DFT results

NaLi2H3 (space group P-3m1), +2% [11-20] uniaxial strain / DFT (PBEsol) / cell volume per atom: 10.0 Å³ per atom
SiGe5 (space group I-4m2), under 1.5 GPa / rev-vdW-DF2 / cell volume per atom: 22.3 Å³ per atom
NbAlN (space group P4/nmm) / PET-OMAD-S (machine-learned potential) / cell volume per atom: 13.0 Å³ per atom
NaGe (space group Fd-3m) / DFT (PBE) / cell volume per atom: 22.1 Å³ per atom
MgPbBi2 (space group P4/mmm) / DFT (PBEsol) / cell volume per atom: 28.2 Å³ per atom
BaPbPI (space group Pmm2) / PET-OMAD-S (machine-learned potential) / cell volume per atom: 46.3 Å³ per atom
Na2PdC2 (space group P-3m1), +2.4% equibiaxial strain in (0001) / WC / cell volume per atom: 19.0 Å³ per atom
Hf5C2N3 (space group R-3m) / DFT (PBE) / cell volume per atom: 12.1 Å³ per atom
Cd2SnZnO4 (space group Pm), -1.2% biaxial strain in the (001) plane / PBE+D3(BJ) / cell volume per atom: 15.0 Å³ per atom
MoGeSi (space group I4mm), -1.5% biaxial strain in the (001) plane / DFT (PBEsol) / cell volume per atom: 13.7 Å³ per atom
MgZnO2 (space group R-3m), +2.4% biaxial strain in the (0001) plane / MACE-MPA-0 (machine-learned potential) / cell volume per atom: 10.2 Å³ per atom
Mg2Zn3O5 (space group R3m) / PET-OMat-S (machine-learned potential) / cell volume per atom: 12.3 Å³ per atom
Pr9V4B (space group P63/mmc) / DFT (PBE) / cell volume per atom: 27.0 Å³ per atom
ScInN2 (space group R-3m), -1.5% [0001] uniaxial strain / DFT-LDA / cell volume per atom: 11.5 Å³ per atom
t-ZrO2, +1.2% [110] uniaxial strain / rigid-ion Morse (force field) (remark: doubtful) / cell volume per atom: 11.1 Å³ per atom [observed: unstrained ZrO2 (P42/nmc): volume = 11.16 Å³/atom (diffraction)]
KNaNiF4 (space group I4mm) / DFT (PBEsol) / cell volume per atom: 13.7 Å³ per atom